Simulation summary

[GGA-PBEsol] In4AlP4Sb (Imm2, no. 44), -3% biaxial strain in the (001) plane: volume per atom = 25.2 A^3/atom
[r2SCAN0] Ba5Sb2OSe (P4/mmm, no. 123): calculated direct band gap = 1.950 eV
[BLYP] Mn3CuAl4 (Pmmm), +1.2% biaxial strain in the (001) plane: magnetic moment per atom = 0.65 μB per atom
[rev-vdW-DF2] SrGe2P2 (R-3m, no. 166), +1.5% uniaxial strain along [0001]: density of states within about 0.2 eV of the Fermi energy = 0.051 states/eV per atom, strain-induced change in total energy = 0.861 meV/atom, stress along the uniaxial loading direction (positive for tension) = 0.898 GPa
[optB88-vdW] Mn-Pt compound Mn5Pt (P-62m, no. 189): density of states within about 0.2 eV of the Fermi energy = 1.322 states/eV per atom
[HSE06 hybrid DFT] Ag2UF6 (P-62m): maximum site-projected spin moment = 1.966 μ_B
[DFT-LDA] Mo2In2C (P63/mmc), -1% biaxial strain in the (0001) plane: density of states within about 0.2 eV of the Fermi energy = 0.474 states/eV per atom
[HSE06 hybrid DFT] delafossite AgInO2: calculated direct band gap = 2.522 eV [expt.: smallest direct gap 3.0 eV (3-layer polytype, powder, diffuse reflectance)]
[WC] NiAg2 (C2/m), at 16 GPa: magnetic moment per atom = 0.04 μB per atom
[GGA-PBEsol] VHf2TaSi4 (vanadium hafnium tantalum silicide) (Pmmm, no. 47): calculated band gap = 0.00 eV
[LAK] Cr-Pd compound CrPd3 (I4/mmm, no. 139), at 7.5 GPa: magnetic moment per atom = 0.84 μB per atom
[PET-OMat-S (machine-learned potential)] Mg4In2AsPN8 (Pm, no. 6): volume per atom = 12.7 A^3/atom
[r2SCAN meta-GGA] Mn-Ru-Co-Ga compound MnRuCoGa (R3m, no. 160), on the lattice of MnRuIrGa (remark: doubtful): magnetic moment per atom = 0.00 μB per atom
[PBEsol+DMFT] Ba2MnP2O8 (C2/m, no. 12), -1.6% biaxial strain in the (001) plane: largest long-lived d-shell local moment in the paramagnetic state = 4.844 μ_B, maximum equal-time d-shell moment = 4.859 μ_B
[DFT-LDA] Re2SnS6 (rhenium tin sulfide) (P3m1, no. 156): density of states within about 0.2 eV of the Fermi energy = 0.469 states/eV per atom
[SevenNet-l3i5 (machine-learned potential)] Sc8AsP5Se2 (Immm, no. 71): volume per atom = 19.4 A^3/atom
[TM] C49 HfGe2: density of states within about 0.2 eV of the Fermi energy = 0.300 states/eV per atom
[SCAN] InAlSbAs (P3m1, no. 156) (remark: doubtful: the gap is so narrow that the bands may be inverted): average electron effective mass = 0.04 m_0
[r2SCAN meta-GGA] Mg4S2SeTe (P-4m2, no. 115): formation energy per atom = -1.42 eV/atom
[r2SCAN meta-GGA] Li2BaSiO4 (I-42m, no. 121): absorption edge at α = 10 μm⁻¹ = 6.671 eV, reflectance at 589 nm = 7.541 %, real refractive index (589 nm) = 1.757, imaginary refractive index (589 nm) = 0.000, real refractive index (193 nm) = 2.173, imaginary refractive index (193 nm) = 0.078
[SCAN+rVV10] Pt-Ni compound PtNi3 (I4/mmm, no. 139), spins alternating (100) planes: density of states within about 0.4 eV of the Fermi energy = 1.458 states/eV per atom, maximum site-projected spin moment = 0.636 μ_B
[GW (G₀W₀@PBEsol)] AgCN (R3m, no. 160), +0.5% biaxial strain in the (11-20) plane: calculated direct band gap = 6.021 eV
[r2SCAN meta-GGA] YZrTaO6 (yttrium zirconium tantalum oxide) (P-31c, no. 163): average electron effective mass = 1.29 m_0
[GGA-PBEsol] La2PbSnO6 (lanthanum lead tin oxide) (R3, no. 146): volume per atom = 16.0 A^3/atom
[GLLB-SC] MgCdGe2As4 (C2, no. 5), C2 order: calculated band gap = 0.73 eV
[GGA-PBEsol] MoCo3Si4 (molybdenum cobalt silicide) (R3, no. 146), +1% biaxial strain in the (0001) plane: density of states within about 0.2 eV of the Fermi energy = 0.769 states/eV per atom, strain-induced change in total energy = 2.380 meV/atom, mean biaxial stress (tension positive) = 3.187 GPa
[r2SCAN meta-GGA] C5Ge4Si7 (Pm, no. 6): volume per atom = 14.8 A^3/atom
[HSE06+D3] CH7P7O4 (Pc, no. 7), +2% biaxial strain in the (100) plane, other dimensions held: mean nearest-neighbour distance = 1.482 angstrom, minimum distance from P to its nearest neighbors = 1.407 angstrom, largest P–ligand distance in the first coordination shell = 2.270 angstrom
[r2SCAN+SOC] Pd3TaTeSe7 (Pm), -2.4% uniaxial strain along [001]: calculated band gap = 0.00 eV
[SevenNet-l3i5 (machine-learned potential)] CrMo2C2 (chromium molybdenum carbide) (R-3m, no. 166) (remark: without LO-TO splitting): highest optical phonon frequency at Γ = 609 1/cm
[r2SCAN meta-GGA] Ir-Cu-Al compound IrCu4Al5 (P4/mmm, no. 123): volume per atom = 13.1 A^3/atom
[TPSS] Sr2Ti2As2OF2 (I4/mmm, no. 139), on the lattice of Sr2Ti2Sb2OF2: density of states within about 0.2 eV of the Fermi energy = 0.420 states/eV per atom